Computed values

- EuLa2O4I [P4/mmm, no. 123]: DFT-PBEsol calculated density 6.579 g/cm3, average nearest-neighbor distance ⟨dNN⟩ 2.473 Å, a-axis length 4.051 Å, unit-cell edge length c 9.545 Å, mean distance between the lanthanum site and the 4 closest atoms 2.270 Å
- Mg6Si2N [Fm-3m, no. 225]: DFT-PBEsol E_f -0.3 eV atom⁻¹
- Ca4Pt2FeNiN2 [I4/mmm, no. 139], +1.6% biaxial strain parallel to (001), zero out-of-plane strain: MACE-MPA-0 (machine-learned potential) (remark: without LO-TO splitting) highest Γ-point phonon frequency 763 1/cm
- HfTa2TiN2 [Pm]: SevenNet-l3i5 (machine-learned potential) lowest zone-centre optic mode frequency (negative when imaginary) 79.24 1/cm
- Nb3Rh [Pm-3n, no. 223]: DFT (LDA) V/N 16 Å3/atom [experimental value: volume 16.73 Å³/atom (diffraction)]
- Zr6NiGa2 [P-62m, no. 189], 2 GPa: hybrid DFT (HSE06) V/N 20 Å3/atom
- KAlSiO4 [I-4, no. 82], +3.6% equibiaxial strain in (110): r2SCAN+D4 (remark: without LO-TO splitting) highest Γ-point phonon frequency 1025 1/cm
- Ni2Co3Pd [P-6m2, no. 187], -1.5% biaxial strain parallel to (11-20), zero out-of-plane strain: EAM (force field) total energy per atom referenced to zero strain 6.564 meV per atom, mean in-plane stress (negative in compression) -6.131 GPa
- Hf2Pd3Pt3 [Fmmm]: MS-PBEl E_f -1.1 eV atom⁻¹
- PbLaZnNbO6 [R3, no. 146]: DFT (r2SCAN) (remark: without LO-TO splitting) highest Γ-point phonon frequency 758 1/cm
- Li2GeO3 (lithium metagermanate) [P212121, no. 19]: DFT-PBEsol V/N 11 Å3/atom [experimental value: Li2GeO3 (Cmc21): volume 10.66 Å³/atom (diffraction)]
- Rh3PtAl4 [Pmmm, no. 47]: DFT (r2SCAN) average DOS within approximately ±0.2 eV of the Fermi level 0.250 states/eV per atom
- ordered ZnS0.5Se0.5 [P3m1, no. 156]: PET-OMat-S+D3(BJ) (machine-learned potential) κl,avg (300 K) 16.31 W m-1 K-1, 300 K lattice thermal conductivity (LTC) transverse to the c axis 17.15 W m-1 K-1, lattice thermal conductivity κL along c at 300 K 14.63 W m-1 K-1, average κL at 300 K (isotopically pure) 17.02 W m-1 K-1
- CaPdCuGa2 [I-4m2, no. 119]: PET-OMat-S (machine-learned potential) single-crystal elastic constant C44 7.10 GPa, Poisson's ratio (Hill) 0.442, longitudinal acoustic velocity (polycrystalline average) 3.640 km s⁻¹, transverse sound velocity vt of the polycrystalline aggregate 1.178 km s⁻¹, elastic Debye temperature θD 149.4 K
- ZrSn2S3Se3 [P3m1, no. 156], -1% equibiaxial strain in (0001): r2SCAN+D3(BJ)-ATM calculated electronic band gap 0.7 eV
- KNa2VO4 [I-42m, no. 121], 5 GPa: DD-PBE0 calculated Eg^dir 7.590 eV